Within HSEsol, TiTaNbRh (#216) is found to have a calculated band gap of 0.0 eV.

Experimentally, In (I4/mmm) has a plasma energy of 10.9 eV (unrestricted Drude plus two-Lorentz fit). Within DFT (r2SCAN), indium (In) (#166) is found to have a density of states within about 0.2 eV of the Fermi energy of 0.505 states/eV per atom, a polarization-averaged intraband plasma energy of 9.932 eV, an in-plane Drude plasma frequency of 9.711 eV, an unscreened plasma frequency along c of 10.36 eV, a direction-averaged ρλ of 7.625 10⁻¹⁶ Ω m² and a basal-plane ρλ of 7.885 10⁻¹⁶ Ω m².

Within DFT (PBEsol), Ta3GeAs5 (#5) is found to have a longitudinal sound velocity v_l (polycrystalline) of 4.597 km/s, a polycrystalline shear wave velocity of 2.300 km/s and a Debye temperature derived from elastic moduli of 302.9 K.

When unstrained BP (F-43m) is measured, the band gap is 2.0 eV (298 K). Within r2SCAN0, wurtzite boron phosphide (under biaxial strain of +1.5% in the (10-10) plane, other dimensions fixed) is found to have a calculated band gap of 2.5 eV.

TiTa7 (P4/mmm) was studied in LDA (VWN), where its density of states within about 0.2 eV of the Fermi energy equals 1.577 states/eV per atom.

Within AM05, SrCu2O4 (#88) is found to have an average volume per atom of 12 Å³/atom.

cadmium pyrophosphate (Cd2P2O7) (#12) was studied in evGW@r2SCAN, where its calculated lowest direct band-gap energy E_dir equals 7.112 eV.

Mg2ScPt3 (P4/mmm) was studied in hybrid DFT (HSE06), where its formation enthalpy equals -1.1 eV/atom.

Hf4RhCu (#123) was studied in PET-MAD-S 1.6 (machine-learned potential), where its C44 equals 75.19 GPa, its Poisson's ratio from the Hill-averaged bulk and shear moduli equals 0.325, its longitudinal sound velocity v_l (polycrystalline) equals 3.757 km/s, its polycrystalline shear wave velocity equals 1.915 km/s and its Debye temperature derived from elastic moduli equals 241.0 K.

Cd5S2Se2Te (#160) was studied in r2SCAN+D3(BJ), where its average electron effective mass equals 0.11 m₀.

Within DFT (r2SCAN), SrRhGe2Si (#107) is found to have an average volume per atom of 19 Å³/atom.

Mo3SSe5 (P3m1) was studied in rVV10, where its bulk modulus B equals 48 GPa.